We ran DFT (r2SCAN) on Na3PO4 (space group Pmn21) and found that its volume is 13.6 Å³ per atom.

When the Mg-Pd-Ga compound MgPd3Ga (space group Cmcm) is calculated with DFT (r2SCAN), the volume is 14.8 Å³ per atom.

When the Hf-Fe-Co compound Hf2FeCo (space group P4/mmm) is calculated with DFT (r2SCAN), the volume is 15.7 Å³ per atom.

We ran DFT (r2SCAN) on Ag2Cr2SbS6 (space group C2/m) and found that its volume is 22.7 Å³ per atom.

When the yttrium scandium chromium oxide YScCr2O8 (space group F222) is calculated with r²SCAN+U, the volume is 12.4 Å³ per atom.

We ran DFT (r2SCAN) on Ta3Mo2Rh (space group P4/mmm) and found that its volume is 16.4 Å³ per atom.

When LiNd5Se8 (space group I-4) is calculated with r²SCAN+rVV10, the volume is 24.9 Å³ per atom.

When the cesium rubidium chloride Cs5Rb3Cl8 (space group R-3m) is calculated with r²SCAN+rVV10, the volume is 39.0 Å³ per atom.

We ran DFT (r2SCAN) on the barium yttrium copper sulfide BaYCuS3 (space group Cmcm) and found that its volume is 23.1 Å³ per atom.

When the Y-Pd-Al compound Y5Pd2Al4 (space group Pbam) is calculated with DFT (r2SCAN), the volume is 22.5 Å³ per atom.

We ran DFT (r2SCAN) on the Sc-Zr-Pd compound ScZrPd (space group P4mm) and found that its volume is 19.9 Å³ per atom.

When Mg2MnAu9 (space group P4/mmm) is calculated with DFT (r2SCAN), the volume is 17.2 Å³ per atom.

When RbTlSiTeSe2 (space group C2/m) is calculated with r²SCAN+rVV10, the volume is 33.0 Å³ per atom.

We ran DFT (r2SCAN) on CmTeF (space group P4/nmm) and found that its volume is 22.1 Å³ per atom.

We ran DFT (r2SCAN) on the strontium samarium copper sulfide SrSmCuS3 (space group Pnma) and found that its volume is 22.6 Å³ per atom. Experimentally, SrSmCuS3 (Pnma) has a volume of 22.40 Å³/atom (298 K, diffraction).

When Na2CdPd2O6 (space group C2/m) is calculated with DFT (r2SCAN), the volume is 12.5 Å³ per atom.

When the sodium magnesium zirconium telluride Na2MgZr2Te6 (space group C2/m) is calculated with r²SCAN+rVV10, the volume is 30.5 Å³ per atom.

We ran DFT (r2SCAN) on Li2Mg2Rh2InGa (space group P-4m2) and found that its volume is 15.3 Å³ per atom.

When NaNpF4 (space group I41/amd) is calculated with r²SCAN+U, the volume is 14.7 Å³ per atom.

When the strontium calcium arsenide Sr2Ca3As4 (space group P2_1/c) is calculated with r²SCAN+rVV10, the volume is 26.5 Å³ per atom.

We ran DFT (r2SCAN) on Ba2P6O17 (space group P21) and found that its volume is 14.2 Å³ per atom.

We ran DFT (r2SCAN) on NbW2Si6 (space group C222) and found that its volume is 13.7 Å³ per atom.

When AcAgPb (space group P63mc) is calculated with DFT (r2SCAN), the volume is 30.1 Å³ per atom.

When the Lu-Cu-In compound Lu2Cu2In (space group P4/mbm) is calculated with DFT (r2SCAN), the volume is 19.7 Å³ per atom.